r2SCAN predicts that K₂SrIn₇ (#63) has a ΔH_f of -0.38 eV per atom.

r2SCAN+rVV10 gives LaPd₂GeSb (#129) a computed band gap of 0.00 eV.

r2SCAN predicts that Sc3Rh4Si4 (Immm) has a net spin moment of 0.00 μB per atom.

r2SCAN gives the Ta₄NiAl(111) surface (#124) (NM calculation) a workfunction of 4.18 eV.

HSE06+TS (on r2SCAN+rVV10's structures) predicts that ZnSb2F8 (C2/m) (scheme: MBD-FI, parts: layers) has an exfoliation energy from HSE06 with the Tkatchenko–Scheffler correction of 18.5 meV Å⁻².

r2SCAN gives Y2AsP (R-3m) a cell volume per atom of 23.8 Å³ per atom.

r2SCAN predicts that HgZnSe2 (R3m) has a net spin moment of 0.00 μB per atom.

r2SCAN+rVV10 predicts that Lu₂GeTe (#166) has a lowest formation energy of an A_B + B_A antisite defect pair of 0.77 eV.

the study of a defect (r2SCAN, against HSE06's band edges) gives a Zn interstitial in Mg₂SnGeN₄ (#31) a ΔE_f of the defect at midgap under optimal growth conditions for its formation of 2.68 eV and an energy to form the interstitial from its elemental reservoir at a mid-gap Fermi level of 2.62 eV.

r2SCAN+rVV10 gives LaZnGa (#186) a cell volume per atom of 22.8 Å³ per atom.

r2SCAN gives the Zr₆NiSb₂(202̄1) surface (#189) (NM calculation) a surface energy σ of 1.72 J m⁻².

derived from HSE06, and from the study of doping limits (r2SCAN, against HSE06's band edges) gives pyrochlore-type scandium pyrosilicate a separation of the n-type and p-type Fermi-level pinning energies of 3.42 eV.

Experimentally, KH2PO4 (tetragonal paraelectric, I-42d) has a band gap of 7.6 eV. G₀W₀@r2SCAN predicts that monopotassium phosphate (KH₂PO₄) (#2) has a computed G₀W₀ gap of 9.10 eV.

HSE06 gives Gd₂O₂(SeO₄) (#121) a computed band gap of 5.56 eV.

r2SCAN predicts that beta-tin(II) tetraborate has a modulus of rigidity (G) of 126 GPa and a Young's modulus (Y) of 293 GPa.

r2SCAN predicts that Mg₂ScSbO₆ (#146) has a calculated density of 4.72 g/cm³, an energy relative to competing phases of -3 meV per atom and a cohesive energy of the solid of 5.44 eV per atom.